Simulation summary

PBE predicts that Al1 N2 Sc1 in Pna2_1, #33 has a lattice parameter a of 5.780 Å, a lattice parameter b of 6.781 Å, a cell parameter along the c axis of 5.030 Å, a density ρ of 3.367 g/cm3 and an average distance from each atom to its closest neighbor of 1.946 Å.
rVV10 predicts that C2 Ge3 Si1 in P3m1, #156 (at 3 GPa) has a lattice parameter a of 3.119 Å, a cell parameter along the c axis of 10.94 Å, a density ρ of 4.866 g/cm3, an average distance from each atom to its closest neighbor of 2.031 Å, a minimum distance from Ge to its nearest neighbors of 1.931 Å and a maximum distance from Ge to its first-shell neighbors of 2.509 Å.
PBEsol predicts that Ba1 Cu1 F4 in Cmc2_1, #36 (+2% uniaxial strain along [100]) has a lattice parameter a of 4.433 Å, a lattice parameter b of 13.86 Å, a cell parameter along the c axis of 5.526 Å, a density ρ of 5.415 g/cm3, an average distance from each atom to its closest neighbor of 2.094 Å and a minimum distance from Cu to its nearest neighbors of 1.911 Å. In experiments on Ba1 Cu1 F4 (Cmc21), a = 4.476, b = 13.972, c = 5.551 Å (diffraction, on the paper's own axes).
PBE predicts that rock-salt HfC in Fm-3m, #225 has a lattice parameter a of 4.658 Å, a density ρ of 12.52 g/cm3 and an average distance from each atom to its closest neighbor of 2.329 Å. When HfC (Fm-3m) is measured, a = 4.64 Å (powder, X-ray diffraction) and the density is 12.6 g/cm³ (NaCl type).
PBEsol gives Nb1 O8 Ta1 Y2 in C2, #5 a lattice parameter a of 6.963 Å, a lattice parameter b of 10.90 Å, a cell parameter along the c axis of 5.046 Å, a density ρ of 6.644 g/cm3, an average distance from each atom to its closest neighbor of 1.957 Å and a β (conventional cell) of 130.9 degrees.
PBEsol gives BaSrPt2As2 in P-3m1 (-3% uniaxial strain along [11-20]) a lattice parameter a of 4.293 Å, a cell parameter along the c axis of 9.306 Å, a density ρ of 8.764 g/cm3, an average distance from each atom to its closest neighbor of 2.741 Å, a minimum distance from Pt to its nearest neighbors of 2.444 Å and a maximum distance from Pt to its first-shell neighbors of 2.464 Å.
PBE predicts that K1 O12 P3 Sn4 in R3c, #161 (-2.4% biaxial strain in the (0001) plane) has a lattice parameter a of 9.852 Å, a cell parameter along the c axis of 25.47 Å, a density ρ of 3.717 g/cm3, an average distance from each atom to its closest neighbor of 1.735 Å, a minimum distance from O to its nearest neighbors of 1.550 Å and a maximum distance from O to its first-shell neighbors of 1.560 Å. As measured, unstrained K1 O12 P3 Sn4 (R3c) has a density of 3.999 g/cm³ (X-ray density, X-ray diffraction). As measured, unstrained K1 O12 P3 Sn4 (R3c) has a = 9.734, c = 24.475 Å (293 K, diffraction).
PBEsol gives ScMn2Sb2 in P-3m1 a lattice parameter a of 4.260 Å, a cell parameter along the c axis of 6.699 Å, a density ρ of 6.283 g/cm3, an average distance from each atom to its closest neighbor of 2.654 Å, a minimum distance from Sc to its nearest neighbors of 2.936 Å and a maximum distance from Sc to its first-shell neighbors of 2.936 Å.
PBEsol predicts that InGa2N2As in P3m1 (-2% biaxial strain in the (11-20) plane) has a lattice parameter a of 3.509 Å, a cell parameter along the c axis of 8.763 Å, a density ρ of 6.236 g/cm3, an average distance from each atom to its closest neighbor of 2.069 Å, a minimum distance from In to its nearest neighbors of 2.150 Å and a maximum distance from In to its first-shell neighbors of 2.161 Å.
r2SCAN predicts that Ga2Al2SiO8 in Cm (+1.5% biaxial strain in the (001) plane) has a lattice parameter a of 12.24 Å, a lattice parameter b of 2.945 Å, a cell parameter along the c axis of 9.165 Å, a density ρ of 4.368 g/cm3, an average distance from each atom to its closest neighbor of 1.799 Å and a minimum distance from Ga to its nearest neighbors of 1.821 Å.
PBEsol predicts that Ge2 Ni3 Pd1 Si2 in Pm, #6 (+3% uniaxial strain along [001]) has a lattice parameter a of 5.304 Å, a lattice parameter b of 3.364 Å, a cell parameter along the c axis of 5.963 Å, a density ρ of 7.554 g/cm3, an average distance from each atom to its closest neighbor of 2.329 Å and a minimum distance from Si to its nearest neighbors of 2.299 Å.
PBE gives Al1 In2 N3 in P-3m1, #164 a lattice parameter a of 3.179 Å, a cell parameter along the c axis of 7.877 Å, a density ρ of 7.194 g/cm3, an average distance from each atom to its closest neighbor of 2.222 Å, a minimum distance from Al to its nearest neighbors of 2.140 Å and a maximum distance from Al to its first-shell neighbors of 2.140 Å.
PBE gives Co8 Ir1 Rh1 in P3m1, #156 (+1.5% biaxial strain in the (0001) plane) a lattice parameter a of 2.626 Å, a cell parameter along the c axis of 20.18 Å, a density ρ of 10.56 g/cm3, an average distance from each atom to its closest neighbor of 2.504 Å, a minimum distance from Ir to its nearest neighbors of 2.609 Å and a maximum distance from Ir to its first-shell neighbors of 2.626 Å.
PBE gives Sn5Ge2Si3 in R3m a lattice parameter a of 4.322 Å, a cell parameter along the c axis of 53.40 Å, a density ρ of 4.745 g/cm3, an average distance from each atom to its closest neighbor of 2.558 Å, a minimum distance from Sn to its nearest neighbors of 2.641 Å and a maximum distance from Sn to its first-shell neighbors of 2.880 Å.
PBEsol gives Ag3Cu2NiSn2 in Pmm2 (-0.5% biaxial strain in the (010) plane) a lattice parameter a of 4.447 Å, a lattice parameter b of 5.677 Å, a cell parameter along the c axis of 4.993 Å, a density ρ of 9.838 g/cm3, an average distance from each atom to its closest neighbor of 2.698 Å and a minimum distance from Ni to its nearest neighbors of 2.641 Å.
PBEsol gives cubic LaCoO3 (at 1.5 GPa) a lattice parameter a of 3.768 Å, a density ρ of 7.628 g/cm3, an average distance from each atom to its closest neighbor of 2.040 Å, a minimum distance from Co to its nearest neighbors of 1.884 Å, a maximum distance from Co to its first-shell neighbors of 1.884 Å and a volume change of -0.691 %. Measurements on LaCoO3 (Pm-3m) at ambient pressure find a = 3.82 Å (diffraction). Measurements on LaCoO3 (perovskite, R-3c) at ambient pressure find a density of 7.3 g/cm³ (from unit-cell volume).
PBEsol gives Li2CoGeO4 in P2/m (+1% uniaxial strain along [010]) a lattice parameter a of 5.058 Å, a lattice parameter b of 2.887 Å, a cell parameter along the c axis of 5.174 Å, a density ρ of 4.910 g/cm3, an average distance from each atom to its closest neighbor of 1.979 Å and a minimum distance from Ge to its nearest neighbors of 1.875 Å.
PBEsol gives Sn3GeSi2N8 in Pm (+3% biaxial strain in the (001) plane) a lattice parameter a of 8.416 Å, a lattice parameter b of 3.269 Å, a cell parameter along the c axis of 8.175 Å, a density ρ of 5.061 g/cm3, an average distance from each atom to its closest neighbor of 1.843 Å and a minimum distance from Sn to its nearest neighbors of 1.988 Å.
PBE gives Nb3 O8 Ta1 in Pmmm, #47 a lattice parameter a of 2.915 Å, a lattice parameter b of 7.021 Å, a cell parameter along the c axis of 7.026 Å, a density ρ of 6.785 g/cm3 and an average distance from each atom to its closest neighbor of 2.028 Å.
PBE+D3(BJ) gives As2 Se3 in C2/m, #12 a lattice parameter a of 13.25 Å, a lattice parameter b of 3.749 Å, a cell parameter along the c axis of 9.278 Å, a density ρ of 5.607 g/cm3, an average distance from each atom to its closest neighbor of 2.533 Å and a β (conventional cell) of 96.02 degrees. In the lab, it shows a = 13.37, b = 3.73, c = 9.31 Å (powder, diffraction, on the paper's own axes). In the lab, As2 Se3 (amorphous, glass) shows a density of 4.64 g/cm³.
PBE+U gives EuNbF7 in P21/m a lattice parameter a of 4.994 Å, a lattice parameter b of 7.358 Å, a cell parameter along the c axis of 6.850 Å and a β (conventional cell) of 94.40 degrees.
PBE+D3(BJ) gives Hg6 P1 Sb1 in P-6m2, #187 a lattice parameter a of 6.122 Å, a cell parameter along the c axis of 5.756 Å, a density ρ of 12.05 g/cm3 and an average distance from each atom to its closest neighbor of 3.041 Å.
PBEsol gives C3 Ge3 Si5 Sn1 in P3m1, #156 a lattice parameter a of 3.056 Å, a cell parameter along the c axis of 22.57 Å, a density ρ of 4.668 g/cm3 and an average distance from each atom to its closest neighbor of 2.201 Å.
PBEsol predicts that CaCu5-type LaCo5 in P6/mmm, #191 has a lattice parameter a of 4.928 Å, a cell parameter along the c axis of 3.925 Å, a density ρ of 8.721 g/cm3 and an average distance from each atom to its closest neighbor of 2.494 Å. Measurements on it find a = 5.105, c = 3.996 Å (CaCu5 type) and a density of 8.03 g/cm³ (approximate).
PBEsol predicts that NaMnO2 in P2/c (-1.6% biaxial strain in the (010) plane) has a lattice parameter a of 2.787 Å, a lattice parameter b of 6.352 Å, a cell parameter along the c axis of 5.451 Å, a density ρ of 4.392 g/cm3, an average distance from each atom to its closest neighbor of 2.008 Å and a minimum distance from Na to its nearest neighbors of 2.325 Å. In the lab, unstrained NaMnO2 (β, Pmmn) shows a density of 4.2 g/cm³.
r2SCAN predicts that Hf3 O8 Sn1 in P-4m2, #115 (at 2 GPa) has a lattice parameter a of 3.553 Å, a cell parameter along the c axis of 10.44 Å, a density ρ of 9.857 g/cm3, an average distance from each atom to its closest neighbor of 2.038 Å, a minimum distance from Hf to its nearest neighbors of 2.034 Å and a maximum distance from Hf to its first-shell neighbors of 2.039 Å.
PBE predicts that B2 C2 Fe1 Lu2 in Ibam, #72 has a lattice parameter a of 7.648 Å, a lattice parameter b of 9.645 Å and a cell parameter along the c axis of 5.044 Å.
PBEsol gives Co7 Fe1 in P-6m2, #187 a lattice parameter a of 4.910 Å, a cell parameter along the c axis of 3.997 Å, a density ρ of 9.320 g/cm3, an average distance from each atom to its closest neighbor of 2.448 Å, a minimum distance from Fe to its nearest neighbors of 2.454 Å and a maximum distance from Fe to its first-shell neighbors of 2.455 Å.
PBE+D3(BJ) gives WMoP2Br2 in P-6m2 a lattice parameter a of 3.195 Å, a cell parameter along the c axis of 12.18 Å, a density ρ of 7.733 g/cm3, an average distance from each atom to its closest neighbor of 2.538 Å, a minimum distance from Br to its nearest neighbors of 2.630 Å and a maximum distance from Br to its first-shell neighbors of 2.630 Å.
PBE predicts that Cd2 F8 K1 Sc1 in Cm, #8 (+0.75% uniaxial strain along [010]) has a lattice parameter a of 17.35 Å, a lattice parameter b of 4.155 Å, a cell parameter along the c axis of 6.574 Å, a density ρ of 3.270 g/cm3, an average distance from each atom to its closest neighbor of 2.104 Å and a minimum distance from Sc to its nearest neighbors of 1.927 Å.
rev-vdW-DF2 gives YGe2SbTe5 in P3m1 (-0.75% biaxial strain in the (0001) plane) a lattice parameter a of 4.243 Å, a cell parameter along the c axis of 17.32 Å, a density ρ of 6.111 g/cm3, an average distance from each atom to its closest neighbor of 2.971 Å, a minimum distance from Sb to its nearest neighbors of 2.981 Å and a maximum distance from Sb to its first-shell neighbors of 3.265 Å.
PBE predicts that C8 Si7 Sn1 in R3m, #160 (+1% biaxial strain in the (0001) plane) has a lattice parameter a of 3.188 Å, a cell parameter along the c axis of 62.08 Å, a density ρ of 3.750 g/cm3, an average distance from each atom to its closest neighbor of 1.907 Å, a minimum distance from Si to its nearest neighbors of 1.852 Å and a maximum distance from Si to its first-shell neighbors of 1.943 Å.